Simulation summary

Within PBE, the (001) surface of Zr3VO8 (zirconium vanadium oxide) in Immm (thickness t = 10.2 Å) is found to have an electron work function of 4.6 eV.

A neutral Se vacancy (site 1 of 3) in a sheet of Ge2SSe3 (36-site supercell, all Δμ = 0 relative to the elemental phases) was studied in r2SCAN (remark: doubtful: it includes the strain energy of another functional's geometry), where its energy of formation equals 0.4 eV.

The (010) surface of TaVO5 (tantalum vanadium oxide) in P21/m (thickness t = 7.5 Å) was studied in PBE+U, where its EA equals 4.6 eV.

Within rev-vdW-DF2, the rock-salt NiO(110) surface (thickness t = 5.7 Å) (remark: doubtful) is found to have an electron work function of 5.3 eV. As measured, NiO (NaCl type, Fm-3m) has a work function of 5.55 eV.

CGeSi6 in P3m1 was studied in PBEsol, where its mean density of states in a window of roughly ±0.2 eV centred on EF equals 0.106 states/eV per atom.

Within r2SCAN+D3(BJ), a neutral Te vacancy (site 3 of 3) in Sb4SeTe5 in P-1 (periodic cell with 30 atoms) is found to have a calculated energy gap between occupied and unoccupied states of 0.000 eV.

wurtzite ZnTe in P63mc was studied in PBEsol, where its calculated Eg equals 1.3 eV. Experiment gives ZnTe (P63mc) a band gap of 2.3 eV (nanostructure, micro-photoluminescence of single nanowires at room temperature).

Within PBEsol, the hexagonal Gd2O3(0001) surface in P-3m1 (thickness t = 17.5 Å) is found to have an ionization energy of 5.9 eV.

Within MACE-MPA-0+D3(BJ) (machine-learned potential), Al4In4Te2Se3S3 in P3m1 is found to have a bulk modulus B0 of 30 GPa.

Within AM05, Hg substituting for Na in nitratine (NaNO3) in R-3c (1 in 8) (remark: doubtful: it includes the strain energy of another functional's geometry) is found to have a ΔE_sub of 4.2 eV.

Within PBEsol, the (100) surface of ZrTiSi2 (zirconium titanium silicide) in Pmn21 (thickness t = 7.4 Å) is found to have an electron work function of 3.8 eV.

the Al-Co compound AlCo in P4/mmm was studied in PET-OMat-S (machine-learned potential) (remark: doubtful: the cell and its end members may not have kept one structure), where its ΔH_mix from the Fm-3m end members Al and Co equals -616.2 meV per atom.

Within LDA, a neutral Mg vacancy (site 2 of 2) in Mg2CdZnO4 (magnesium cadmium zinc oxide) in Pm (biaxial ε∥ = +0.8%, (001) plane in the ordered lattice's basis, cell size 32 atoms) is found to have a calculated largest eigenvalue gap in the neighborhood of the Fermi level of 1.531 eV and a calculated energy gap between occupied and unoccupied states of 0.000 eV.

Within PBE, a neutral Si vacancy in β-Si3N4 (supercell size: 28 atoms, chemical potential limit: N-rich) (remark: doubtful: it includes the strain energy of another functional's geometry) is found to have an energy of formation of 8.3 eV.

The (100) surface of WMoSi4 in C2/m (3.9 Å film) was studied in PBEsol, where its mean NN distance equals 2.491 Å, its distance between the top and bottom atomic planes of the slab equals 2.452 Å and its shortest interatomic distance d_min equals 2.451 Å.

Within r2SCAN, Sn2Ge2TeSe3 in Cm (remark: doubtful: the cell and its end members may not have kept one structure) is found to have an enthalpy of mixing ΔH_mix from the Cm end members SnGeTe2 and SnGeSe2 of 3.406 meV per atom.